Calculated properties

According to DFT-r2SCAN, SrCu₂Sb₂ (C2/m, no. 12) has an average formation energy E_f for a vacancy set of 0.76 eV.
At the DFT-HSE06 level, Sr₆PbO₈ (Fm-3m, no. 225) shows an atomic volume of 17.6 Å3/atom.
According to r2SCAN+rVV10, Zr₂GeSiTe₂ (P-4m2, no. 115) has a formation enthalpy of -0.91 eV/atom.
According to a Pourbaix diagram (r2SCAN, with tabulated energies of ions and oxides), foordite (tin niobate) (pH: 7) has an aqueous decomposition free energy ΔG_pbx at 1.23 V and pH 7 of 0.23 eV/atom, a fraction of non-O, non-H atoms dissolved or released as gas at pH 7 and 1.23 V of 0.00 % and a volume of oxygen-bearing solid decomposition products relative to the original volume at 1.23 V and pH 7 of 1.0.
At the DFT-r2SCAN level, Mg2Pt (I4/mcm) shows a shear modulus of elasticity of 39 GPa and a Young's modulus E of 100 GPa.
According to DFT-r2SCAN, ZrTa₃Si₄ (Pm-3m, no. 221) (non-spin-polarized) has a calculated VBM–CBM gap of 0.00 eV.
According to the study of adsorption in HSE06+D4 (starting from r2SCAN's structures), the (1 0 1) surface plane of CuIn₅Te₈ (C2, no. 5) has a CO adsorption energy (HSE06+D4) of -0.74 eV.
At the DFT-r2SCAN level, Ca₄MgAl₂Si₃O₁₄ (P1, no. 1) shows an atomic volume of 12.6 Å3/atom.
At the r2SCAN+rVV10 level, AgZnInTe₃ (C222, no. 21) shows an atomic volume of 31.6 Å3/atom.
At the DFT-r2SCAN level, Ga₄Sb₂O₉ (Pbam, no. 55) shows an atomic volume of 12.8 Å3/atom.
According to r2SCAN+rVV10, La₂ZrO₅ (Pnma, no. 62) has a compression modulus of 148 GPa.
According to RPBE, the (3 0 2) surface plane of CuTeSe (P2₁3, no. 198) (remark: perhaps lowered by a distortion) has a surface energy γ of 0.04 J m⁻².